Calculations on TiMo4 in Fmmm with EAM (force field) yield a volume of 16.0 Å³ per atom.
With DFT (PBEsol), we obtain for Cs2AgYBr6 in P4/mmm, tetragonal (P4/mmm order with 67% unlike pairs) a volume of 34.4 Å³ per atom.
With DFT (PBE), we obtain for InGaPSb in P3m1 (-0.5% biaxial strain in the (0001) plane) a volume of 27.9 Å³ per atom.
With DFT (PBE), we obtain for Rb2PdTe2 in Immm (+3% biaxial strain in the (001) plane) a volume of 38.9 Å³ per atom.
With SevenNet-0 (machine-learned potential), we obtain for Bi2RuFeO6 in R3, rhombohedral (-3% biaxial strain in the (11-20) plane) a volume of 12.7 Å³ per atom.
With rev-vdW-DF2, we obtain for PdSe2 in Pbca (remark: doubtful: the cell's symmetry or starting geometry may have kept it from a lower structure) a volume of 20.1 Å³ per atom. In experiments on PdSe2 (Pbca), the volume is 21.20 Å³/atom (diffraction).
Calculations on NaMg14V in P-6m2, hexagonal (+0.8% biaxial strain in the (0001) plane) with DFT (PBEsol) yield a volume of 22.5 Å³ per atom.
Calculations on high quartz (silica) (+1% biaxial strain in the (10-10) plane) with MACE-MPA-0 (machine-learned potential) yield a volume of 14.1 Å³ per atom. As measured, unstrained SiO2 (P6222) has a volume of 13.23 Å³/atom (diffraction).
With r2SCAN meta-GGA, we obtain for altaite (lead telluride) (at 2 GPa) a volume of 33.3 Å³ per atom. In experiments on PbTe (Fm-3m) at ambient pressure, the volume is 29.18 Å³/atom (diffraction).
Calculations on CuBiOTe in P4/nmm (+1% biaxial strain in the (100) plane) with r2SCAN meta-GGA yield a volume of 19.8 Å³ per atom.
Calculations on PtPdGe2 in P21/m, monoclinic (-1.5% uniaxial strain along [010]) with PET-OMat-S (machine-learned potential) yield a volume of 16.7 Å³ per atom.
Calculations on TiNb2N3 in I4/mmm (-2% uniaxial strain along [110]) with PET-OMat-S (machine-learned potential) yield a volume of 10.5 Å³ per atom.
With DFT (PBEsol), we obtain for CuBS2 in R3m, rhombohedral a volume of 14.3 Å³ per atom.
Calculations on Zr2WTiO8 in Pm, monoclinic with DFT (PBEsol) yield a volume of 11.8 Å³ per atom.
Calculations on In7P5As2 in C2, monoclinic (C2 order with 48% unlike pairs) with DFT (PBEsol) yield a volume of 26.2 Å³ per atom.
Calculations on MgO2 (magnesium peroxide) in I41/amd, tetragonal with RPBE yield a volume of 13.4 Å³ per atom.